Computed values

When bcc Fe is calculated with r2SCAN, the density of electronic states g(E) within roughly 0.4 eV on either side of the Fermi level is 0.766 states/eV per atom, the spin polarization around the Fermi energy is -64.43 % and the maximum local spin moment is 2.692 Bohr magnetons. As measured, it has an ordered moment of 2.2 μB (bcc, for Fe, 0 K, neutron diffraction).
We ran TPSS on hexagonal Be₂YN₂Br [P6̄m2] (remark: doubtful) and found that its density of electronic states g(E) within roughly 0.4 eV on either side of the Fermi level is 0.240 states/eV per atom.
We ran PET-MAD-S 1.6 (machine-learned potential) on the (110) surface of HfTiN2 [P4/mmm] (4.4 Å film) and found that its surface energy σ is 1.49 J m-2.
When a neutral Cu interstitial (Cuᵢ) in orthorhombic Si₄C₃Ge [Pmm2] (supercell size: 32 atoms, reference: pure elements) is calculated with r2SCAN, the E_form is 3.00 eV.
We ran PBE on the (11-20) surface of LaAlH6 [R-3m] (12.9 Å film) (remark: doubtful: it includes the strain energy of another functional's geometry) and found that its surface energy σ is 0.42 J m-2.
When a 2D form of rhombohedral C [R3̄m] (layer count 2) is calculated with r2SCAN (remark: doubtful), the work function Φ is 4.33 eV. As measured, C (graphene monolayer, P63/mmc) has a work function of 4.65 eV (monolayer, ultraviolet photoemission spectroscopy).
When the (10-11) surface of AlCu [R-3m] (4.8 Å film) is calculated with r2SCAN, the work function Φ is 4.47 eV.
When trigonal Pt₂STe₂Se [P3m1] is calculated with r2SCAN+rVV10, the density of electronic states g(E) within roughly 0.4 eV on either side of the Fermi level is 0.262 states/eV per atom.
When rhombohedral PbSnTe₃ [R3m] is calculated with PBE, the lowest zone-centre optic mode frequency (negative when imaginary) is 31.18 1/cm.
When a neutral H interstitial (Hᵢ) in monoclinic In₅PAs₄ [Cm] (supercell size: 30 atoms, reference: pure elements) is calculated with PBEsol (remark: doubtful), the E_form is 1.05 eV.
We ran PBE on the (010) surface of orthorhombic TaNbP₂ [Imm2] (10.0 Å thick film) and found that its average nearest-neighbor distance is 2.481 Å, its distance between the top and bottom atomic planes of the slab is 8.496 Å and its minimum distance between any two atoms is 2.392 Å.
When a neutral Ge vacancy in a sheet of GeSe (36-atom cell) is calculated with PBEsol, the thickness between the outermost atoms is 2.813 Å, the average outward breathing displacement of the defect's nearest neighbours is 0.100 Å and the maximum host-atom displacement Δr_max is 0.162 Å.
When C40 VSi2 [P6422] is calculated with WC, the density of electronic states g(E) within roughly 0.4 eV on either side of the Fermi level is 0.461 states/eV per atom.
When tetragonal Ge₃C [P4̄m2] is calculated with PET-OMat-S (machine-learned potential), the atomic volume is 17.4 Å³/atom.
We ran PBE on tetragonal LaMn₂Ge₂ [I4/mmm] and found that its calculated energy band gap is 0.00 eV.
We ran r2SCAN+D3(BJ) on SnPtSe4 [P-3m1] and found that its unit cell dimension a is 3.769 Å and its length of lattice vector c is 11.58 Å.
We ran LDA on a slab cut parallel to the (010) plane of Ti₂SiGe (~7 Å thick, indexed on the ordered crystal's axes, outermost Ge replaced by Pt) (remark: doubtful) and found that its density of electronic states g(E) within roughly 0.2 eV on either side of the Fermi level is 0.931 states/eV per atom.
When rhombohedral MgO₂ [R3̄m] is calculated with MACE-MPA-0 (machine-learned potential), the formation energy is -1.80 eV atom⁻¹. Experiment gives MgO2 (Pa-3) a formation enthalpy of -622 kJ/mol (298 K).
When neutral Sc on the Al site (ScAl) in monoclinic ScCu₂AlO₄ [C2/m] (supercell size: 32 atoms, reference: pure elements) is calculated with PBE (remark: doubtful: it includes the strain energy of another functional's geometry), the E_form is -1.20 eV.
We ran LDA on monoclinic Ta₂Pt₂S₅ClSe₂ [Cm] (two dopants in close proximity) (remark: doubtful: the cells may differ in a second way, such as a distortion that only some of them made, so their differences needn't come from the stated change) and found that its density of electronic states g(E) within roughly 0.4 eV on either side of the Fermi level is 0.376 states/eV per atom.
When a neutral S monovacancy (VS) (site 1 of 3) in 6H-ZnS [P6₃mc] (36-atom supercell) is calculated with PBE0@PBE, the calculated largest gap near E_F is 3.298 eV and the calculated energy of the lowest unoccupied state relative to the highest occupied state is 3.298 eV. When undoped ZnS (6H, P63mc) is measured, the band gap is 3.84 eV.
We ran BLYP on the (112̄0) surface of rhombohedral GeBiTe₂ [R3̄m] (8.3 Å thick film) (remark: doubtful: it includes the strain energy of another functional's geometry) and found that its surface energy σ is 0.05 J m-2.
We ran r2SCAN on the (001) surface of MnP-type PtGe (9.1 Å thick film) and found that its surface energy σ is 1.22 J m-2.
When the (101̄0) surface of hexagonal Mg₅In [P6̄2m] (19.2 Å thick film) is calculated with PBE, the work function Φ is 3.47 eV.